Simulation summary

At the hybrid DFT (HSE06) level, tetragonal In₂N₄SnZn [P4̄2m, No. 111] shows a calculated smallest direct band-gap energy Eg,dir of 0.78 eV. At the DFT (r2SCAN) level, tetragonal GaIn₆Sm [P4/mmm, No. 123] shows an average volume per atom of 25.0 Å3/atom. According to DFT (PBE), Cr2MnP [I-42m] has a density of 6.92 g/cm3, an E_hull (compound itself excluded from the hull) of 55 meV/atom, an E_coh of 4.24 eV atom⁻¹ and a N(EF) of 1.26 per eV per atom. At the DFT (r2SCAN) level, tetragonal AlCo₄Ga₂Mn [P4/mmm, No. 123] shows a bulk modulus B0 of 178 GPa. At the DFT (r2SCAN) level, orthorhombic GaITe [Pnnm, No. 58] shows a calculated bandgap of 1.85 eV. According to DFT (r2SCAN), B32 InNa has a magnetization M of 0.00 μ_B/atom. According to DFT (PBE), rock-salt scandium monoarsenide [Fm3̄m, No. 225] has a magnetization M of 0.00 μ_B/atom. At the DFT (PBE) level, tetragonal carborundum [P4₂/mnm, No. 136] shows an average volume per atom of 10.9 Å3/atom. In experiments on SiC (R3m), the volume is 10.35 Å³/atom (diffraction). At the DFT (r2SCAN) level, CsLaCdTe3 [Cmcm] shows an effective mass of electrons of 0.55 m₀. According to DFT (PBE), orthorhombic disodium peroxide [Cmce, No. 64] has a magnetization M of 0.00 μ_B/atom. At the PET-OMat corrected by r²SCAN, by heating in classical dynamics level, double perovskite barium neodymium niobate shows a temperature of the first symmetry change of the time-averaged structure in molecular dynamics with a DFT-corrected potential of 262 K. At the r²SCAN+rVV10 level, rhombohedral indium(III) fluoride [R3̄c, No. 167] shows a density of 5.11 g/cm3, an E_hull (compound itself excluded from the hull) of 9 meV/atom and an E_coh of 4.16 eV atom⁻¹. Experimentally, it has a density of 4.39 g/cm³ (hexagonal, 298 K) and a cohesive energy of 4.31 eV per atom (heats of formation).